DFT results

Within RPA@r2SCAN, tetragonal Al2PtTi (space group P4/mmm, no. 123) is found to have an E_form of -0.77 eV/atom.
rhombohedral Al4CdAs4S (space group R3m, no. 160) ((0001) biaxial strain, ε = -0.75%) was studied in r2SCAN (remark: without LO-TO splitting), where its highest phonon wavenumber at q = 0 (without LO–TO splitting) equals 461 cm⁻¹.
In the lab, Al2GaN3 (alloy, P63mc) shows a band gap of 4.87 eV (film, optical transmittance and reflectance). Within HSE06, trigonal Al2GaN3 (space group P3m1, no. 156) (-1% axial strain in the [0001] direction) is found to have a theoretical minimum vertical band gap of 4.437 eV.
Experimentally, unstrained ZrSe3 (P21/m) has a volume of 23.74 Å³/atom (diffraction). Within HSE06+D3(BJ), ZrSe3 (space group P21/m) (+1.5% biaxial strain in the (001) plane) is found to have a volume of 22.9 A^3/atom.
Experiment gives unstrained ZnO (zinc blende, F-43m) a band gap of 3.27 eV. Within QSGW, ZnO (space group F-43m) (+1.2% uniaxial strain along [001]) is found to have a theoretical minimum vertical band gap of 3.821 eV.
Within r2SCAN-L, A15 IrCr3 is found to have an average DOS within approximately ±0.2 eV of the Fermi level of 1.501 states/eV per atom.
Within HSE06, tetragonal ZnAgAuPt (space group P4mm, no. 99) is found to have an average DOS within approximately ±0.2 eV of the Fermi level of 0.224 states/eV per atom, a mean carrier speed at the Fermi energy of 12.43 10⁵ m/s, a GH of 44.17 GPa, an E_VRH of 119.7 GPa, an elastic stiffness c11 of 213.3 GPa and an elastic stiffness c12 of 84.80 GPa.
Ti10CdIn (space group C2/m) (-1% uniaxial strain along [100]) was studied in HSE12, where its volume equals 17.7 A^3/atom.
orthorhombic AlGa4P4Sb (space group Imm2, no. 44) ((001) biaxial strain, ε = -2%) was studied in PBEsol+D3(BJ), where its theoretical band gap equals 0.43 eV.
Within DD-r2SCANH, orthorhombic PNO (space group I212121, no. 24) ((010) biaxial strain, ε = +1%) is found to have a theoretical minimum vertical band gap of 8.960 eV.
ZrV2S4Se2 (space group P-3m1) (-0.75% biaxial strain in the (0001) plane) was studied in rVV10 (remark: without LO-TO splitting), where its highest phonon wavenumber at q = 0 (without LO–TO splitting) equals 366 cm⁻¹.
trigonal Zn2LaBaGe2 (space group P-3m1, no. 164) was studied in LAK, where its E_form equals -0.63 eV/atom.